A (110) film of ZrSnS4 (about 8 Å thick ({100} on the underlying cubic axes), with Te for the outermost S) was studied in DFT-PBEsol, where its calculated band gap equals 0.3 eV.
The (010) surface plane of CdCaS2O8 (Amm2) (6.9 Å thick) was studied in PET-OMAD-S (machine-learned potential), where its surface energy equals 0.2 J/m2.
Within DFT-PBE, the (100) surface plane of Al2CuNi (Imm2) (4.1 Å thick) (remark: doubtful) is found to have a density of states within about 0.2 eV of the Fermi level of 0.640 states/eV per atom.
The (110) surface plane of zinc-blende gallium(III) antimonide (11.0 Å thick) was studied in DFT-PBE, where its mean distance to the nearest neighbour equals 2.675 Å, its distance between the film's outermost nuclei equals 9.300 Å and its shortest distance between two atoms equals 2.656 Å.
Within DFT-PBE, the (11-20) surface plane of CuCoSbAs (P3m1) (3.8 Å thick) is found to have a work function of 4.3 eV.
Within PBEsol+D3(BJ), the (110) surface of rock-salt ZnO (Fm-3m) (6.0 Å film) is found to have an electron affinity of 5.3 eV. Experimentally, ZnO (P63mc) has an electron affinity of 4.35 eV (approximate).
Within DFT (LDA), As substituting for Te (next to 3 Ge and 3 Sn) in Sn2GeSeTe2 (P3m1) (1 in 8) (remark: doubtful: it includes the strain energy of another functional's geometry) is found to have a substitution energy of 0.5 eV.
Within DFT-r2SCAN, Al2GaAs3 (I-4m2) (remark: doubtful: it includes the strain energy of another functional's geometry) is found to have a formation energy of -0.6 eV/atom.
A neutral Sn interstitial in SnGe2Sb6S3Te9 (Cm) (42-atom cell, from the pure elements) was studied in rVV10 (remark: doubtful), where its formation energy equals 1.4 eV.
Within DFT-PBE, NbZrHfGeO8 (P222) is found to have a formation energy of -2.8 eV/atom.
Within DFT-PBEsol, Ag2CO3 (P21/m) is found to have a calculated smallest direct gap of 1.152 eV.
Within PET-OMAD-S (machine-learned potential), PbAl2CaSi (P3m1) is found to have a volume of 24 Å³/atom.
TaW5Nb2C6 (Pm) was studied in DFT-PBE, where its volume equals 12 Å³/atom.
Within DFT-PBEsol, vanadium(IV) carbide (VC) (Immm) is found to have a density of 5.982 g/cm³, a mean distance to the nearest neighbour of 2.059 Å and a mean distance from V to its 6 nearest neighbours of 2.060 Å. As measured, VC (face-centred cubic, Fm-3m) has a density of 5.77 g/cm³.
Within WC, the (110) surface plane of PbCdNa2 (F-43m) (10.6 Å thick) is found to have a surface energy of 0.5 J/m2.
Within DFT-PBE, the (110) surface of zinc-blende InP (F-43m) (4.2 Å film) is found to have an electron affinity of 3.4 eV. Experiment gives it an electron affinity of 4.4 eV ((110) face, derived from the photoelectric threshold).